{"formula": "CuZn3O4", "sg": "Cm", "xc": "r2SCAN+D3(BJ)", "DOS near EF (about ±0.2 eV) [states/eV per atom]": 0.517}
{"formula": "TaMo2", "sg": "Fmmm", "case": "ε_biax = +1.5% in the (001) plane", "xc": "EAM (force field)", "E_strained − E_unstrained [meV per atom]": 8.629, "half-trace of the in-plane stress tensor (compression negative) [GPa]": 5.500}
{"formula": "CuVSSe", "sg": "Pmm2", "case": "+1% biaxial strain in the (001) plane", "xc": "PBEsol", "net magnetic moment μ [μ_B/atom]": 0.50}
{"formula": "MnFePtCo", "sg": "P4mm", "case": "-4.5% axial strain along [001] at fixed cross-section", "xc": "PBEsol", "remark": "doubtful", "spin polarisation in the vicinity of the Fermi level [%]": -38.28}
{"formula": "RuPdSi4", "sg": "P4/mmm", "xc": "PET-OMat-S (machine-learned potential)", "atomic volume [A^3/atom]": 15.7}
{"formula": "Hf5NbC2N4", "sg": "P-3m1", "xc": "MACE-MPA-0 (machine-learned potential)", "incompressibility [GPa]": 280}
{"formula": "WSb2", "sg": "Pnnm", "xc": "PBEsol", "DOS near EF (about ±0.4 eV) [states/eV per atom]": 0.740}
{"formula": "Ga6PAs2Sb3", "sg": "Pm", "case": "uniaxially strained by -0.5% along [010]", "xc": "PBEsol", "unit-cell edge length a [Å]": 7.179, "lattice parameter b [Å]": 4.125, "c [Å]": 10.15, "ρ [g cm⁻³]": 5.330, "mean NN distance [Å]": 2.469, "smallest first-neighbour distance of phosphorus [Å]": 2.349}
{"formula": "Ge2Sb2Se2Te3", "sg": "Cm", "xc": "PBEsol", "atomic volume [A^3/atom]": 27.9}
{"formula": "ordered Ba0.5Sr0.5HfO3", "sg": "P4/mmm", "xc": "MS2", "computed band-gap energy [eV]": 3.89}
{"formula": "Zn2GeSiN4", "sg": "Pc", "case": "+0.75% biaxial strain in the (001) plane", "xc": "PBE+D3", "average electron effective mass [m0]": 0.26}
{"formula": "3R-tungsten(IV) sulfide", "sg": "R3m", "case": "at 1.5 GPa", "observed": "WS2 (3R, R3m) at ambient pressure: optical gap 2.07 eV", "xc": "PBE+D3(BJ)", "computed band-gap energy [eV]": 0.81}
{"formula": "MoReSn2Se8", "sg": "P3m1", "case": "lattice parameters set to MoReSn2S8 values", "xc": "LDA", "DOS near EF (about ±0.4 eV) [states/eV per atom]": 0.510}
{"formula": "ordered Mo0.75W0.25S2", "sg": "Imm2", "xc": "optB88-vdW", "minimum optical phonon frequency ω_min at the Γ point (imaginary modes negative) [cm⁻¹]": 27.20}
{"formula": "L10 MnNi", "sg": "P4/mmm", "case": "at 12 GPa", "observed": "MnNi (P4/mmm) at ambient pressure: volume 11.89 Å³/atom (diffraction)", "xc": "MEAM (force field)", "atomic volume [A^3/atom]": 11.0}
{"formula": "PbSnGe2", "sg": "R3m", "xc": "revPBE", "DOS near EF (about ±0.2 eV) [states/eV per atom]": 0.128}
{"formula": "ordered InSe0.5S0.5", "case": "two-dimensional crystal", "xc": "optB88-vdW", "average electron effective mass [m0]": 0.21}
{"formula": "ordered Ga1.5Al0.5O3", "sg": "Cm", "xc": "PBEsol", "unit-cell edge length a [Å]": 12.15, "lattice parameter b [Å]": 3.005, "c [Å]": 5.773, "ρ [g cm⁻³]": 5.395, "mean NN distance [Å]": 1.857, "β angle of the conventional unit cell [deg]": 104.0}
{"formula": "Sc3Ni13B2", "sg": "P6/mmm", "xc": "PBE", "atomic volume [A^3/atom]": 12.1}
{"formula": "PbZnTe2", "sg": "R-3m", "case": "at 1 GPa", "xc": "r²SCAN", "computed band-gap energy [eV]": 0.00}
{"formula": "VAlO3", "sg": "R3c", "case": "ferromagnetic (0001) planes stacked antiferromagnetically", "xc": "PBE+U", "maximum spin magnetic moment on a single atom [μB]": 1.863, "energy difference E − EFM (reference initialized as FM) [meV per V atom]": 22.73}
{"formula": "IrAgCd4Al2", "sg": "R3m", "xc": "PBEsol", "DOS near EF (about ±0.2 eV) [states/eV per atom]": 0.377}
{"formula": "Mg2GeO2Se2", "sg": "Cm", "case": "uniaxially strained by -1.5% along [010]", "xc": "PBEsol", "unit-cell edge length a [Å]": 10.86, "lattice parameter b [Å]": 9.072, "c [Å]": 5.614, "ρ [g cm⁻³]": 3.739, "mean NN distance [Å]": 1.999, "smallest first-neighbour distance of magnesium [Å]": 1.901}
{"formula": "Gd3CoAu2Cu3", "sg": "R-3", "xc": "PBE+U", "unit-cell edge length a [Å]": 8.106, "c [Å]": 18.76}